First-principles data

## Mo₂S₃Se, sheet, +0.5% in-plane biaxial strain
PBEsol results
me*: 0.48 m0

## trigonal GeSi₂C₃ in P3m1, No. 156
PBE results
me*: 0.37 m0

## cubic LiScCo₄Se₈ in F4̄3m, No. 216
r2SCAN results
me*: 0.74 m0

## orthorhombic Sn₂GeSiO₈ in Pmmm, No. 47, [100] axis strained uniaxially by -0.8%
vdW-DF-C09 results
me*: 0.19 m0

## WMoSe2Te2 in P3m1
PBE+D3(BJ) results
me*: 0.46 m0

## Pb2ZrTiO6 in P4/mmm, at 4.5 GPa
PBEsol results
remark: doubtful
me*: 0.72 m0

## monoclinic KNaH₄N₂ in Pm, No. 6, external pressure of 1.5 GPa
LDA results
me*: 0.39 m0

## monoclinic hafnium titanate (HfTiO₄) in P2₁/m, No. 11
PBE results
remark: doubtful
me*: 2.49 m0

## cubic Cs₄CdPb₃Br₁₂ in Im3̄m, No. 229
r2SCAN results
me*: 0.30 m0

## orthorhombic GeSiO₄ in C222₁, No. 20, [001] axis strained uniaxially by +1%
PBE results
me*: 0.53 m0

## monoclinic KSbS₂ in C2/c, No. 15
PBEsol results
me*: 0.44 m0

## monoclinic Sn₃GeO₄ in C2/m, No. 12
GLLB-SC results
me*: 0.45 m0

## Cu2O in Pn-3m, +2.4% biaxial strain in the (110) plane
PBEsol+D3(BJ) results
me*: 1.11 m0
observed: unstrained Cu2O (cuprite, Pn-3m): electron mass 0.99 m_e

## hexagonal carborundum (SiC) in P6̄m2, No. 187
rev-vdW-DF2 results
me*: 0.38 m0
observed: SiC (α, wurtzite, P63mc): electron mass 0.6 m_e

## monoclinic In₈TeSSe₆ in Cm, No. 8, biaxial ε∥ = +0.8%, (100) plane
r2SCAN results
me*: 0.12 m0

## trigonal CdZnS₂ in P3m1, No. 156, biaxial ε∥ = +1%, (0001) plane
mBJ results
me*: 0.27 m0

## defect chalcopyrite mercury gallium sulfide, +2% axial strain along [001] at fixed cross-section
PBE results
me*: 0.19 m0

## monoclinic zirconium chloride (ZrCl₄) in P2/c, No. 13, -4.5% axial strain along [010] at fixed cross-section
LDA results
me*: 2.81 m0

## CaMgFeH6 in F-43m
r2SCAN results
me*: 0.98 m0

## tetragonal Ba₃HfSn₂O₉ in P4/mmm, No. 123, external pressure of 3 GPa
PBEsol results
me*: 0.26 m0

## hexagonal Li₈GeO₆ in P6₃cm, No. 185, +4.5% axial strain along [11̄00] at fixed cross-section
LDA results
me*: 0.62 m0

## trigonal BeZn₂SSe₂ in P3m1, No. 156
r²SCAN+D3(BJ) results
me*: 0.18 m0

## hexagonal WMoS₂Se₂ in P6̄m2, No. 187
rev-vdW-DF2 results
me*: 0.64 m0

## InGaAlSb3 in Cc
PBEsol results
me*: 0.02 m0

## zinc-blende aluminum monophosphide in F4̄3m, No. 216, +0.75% shear, axes [110] and [001]
r2SCAN results
remark: doubtful
me*: 0.32 m0

## rhombohedral ScGaO₃ in R32, No. 155, external pressure of 8 GPa
PBEsol+D3(BJ) results
me*: 0.50 m0

## cubic potassium metaaluminate
PBE results
me*: 0.44 m0

## hexagonal InGaSe₂ in P6̄m2, No. 187, +1.6% biaxial strain parallel to (0001), zero out-of-plane strain
PBE+D3(BJ) results
remark: doubtful: the gap is so narrow that the bands may be inverted
me*: 0.06 m0

## rhombohedral RbLiTa₂O₆ in R32, No. 155, external pressure of 20 GPa
GLLB-SC results
me*: 0.61 m0

## rhombohedral ScGa₂AlS₆ in R3, No. 146
LDA results
me*: 0.46 m0

## tetragonal ZnSn₄S₅ in I4/mmm, No. 139
PBE results
remark: doubtful: the gap is so narrow that the bands may be inverted
me*: 0.29 m0

## orthorhombic Ca₂ZnF₆ in Immm, No. 71
PBEsol results
me*: 0.61 m0